Pr2PdO4 (I4/mmm, No. 139) by CHGNet 0.3.0 (machine-learned potential) => arithmetic mean of the Voigt and Reuss shear moduli 23.86 GPa, Young's modulus (Voigt–Reuss–Hill average) 67.11 GPa, elastic modulus C11 186.4 GPa, elastic modulus C12 158.9 GPa, elastic modulus C13 72.75 GPa, elastic modulus C33 142.6 GPa
SnWO5 (Pm) by PET-OMat-S (machine-learned potential) => arithmetic mean of the Voigt and Reuss shear moduli 63.83 GPa, Young's modulus (Voigt–Reuss–Hill average) 162.2 GPa
MnFe4Co3 (Cmm2, No. 35) by MEAM (force field) => arithmetic mean of the Voigt and Reuss shear moduli 68.48 GPa, Young's modulus (Voigt–Reuss–Hill average) 183.6 GPa, Poisson's ratio from the Hill-averaged bulk and shear moduli 0.340, polycrystalline longitudinal elastic wave velocity v_l 5.872 km s⁻¹, shear sound speed (polycrystalline) 2.890 km s⁻¹, elastic-constant Debye temperature T_D 427.8 K
In2NP (P3m1, No. 156) by PET-MAD-S 1.6 (machine-learned potential) => arithmetic mean of the Voigt and Reuss shear moduli 35.98 GPa, Young's modulus (Voigt–Reuss–Hill average) 95.22 GPa, elastic modulus C11 141.7 GPa, elastic modulus C12 64.99 GPa, elastic modulus C13 55.22 GPa, elastic modulus C33 176.4 GPa
La2ScNb (Pmm2) by PET-OMat-S (machine-learned potential) => arithmetic mean of the Voigt and Reuss shear moduli 18.76 GPa, Young's modulus (Voigt–Reuss–Hill average) 49.48 GPa, Poisson's ratio from the Hill-averaged bulk and shear moduli 0.319, polycrystalline longitudinal elastic wave velocity v_l 3.331 km s⁻¹, shear sound speed (polycrystalline) 1.718 km s⁻¹, elastic-constant Debye temperature T_D 190.6 K
B20 CoSi (P213, No. 198) by AM05 => arithmetic mean of the Voigt and Reuss shear moduli 137.0 GPa, Young's modulus (Voigt–Reuss–Hill average) 347.6 GPa, elastic modulus C11 430.9 GPa, elastic modulus C12 160.3 GPa, elastic modulus C44 138.1 GPa, Poisson's ratio from the Hill-averaged bulk and shear moduli 0.269 [expt.: C11 = 345.3 GPa (single crystal, 300 K), C12 = 131.3 GPa (single crystal, 300 K), C44 = 115.9 GPa (single crystal, 300 K)]
CGeSi4 (P3m1) by PET-MAD-S 1.6 (machine-learned potential) => arithmetic mean of the Voigt and Reuss shear moduli 62.31 GPa, Young's modulus (Voigt–Reuss–Hill average) 155.9 GPa, elastic modulus C11 173.9 GPa, elastic modulus C12 55.55 GPa, elastic modulus C13 60.57 GPa, elastic modulus C33 255.0 GPa
TiWPtCu (P4mm, No. 99) by EAM (force field) (remark: doubtful: it relaxed to a cell whose proportions differ from the given one's by over 8%) => arithmetic mean of the Voigt and Reuss shear moduli 50.60 GPa, Young's modulus (Voigt–Reuss–Hill average) 138.9 GPa, elastic modulus C11 218.0 GPa, elastic modulus C12 156.2 GPa, elastic modulus C13 171.5 GPa, elastic modulus C33 199.9 GPa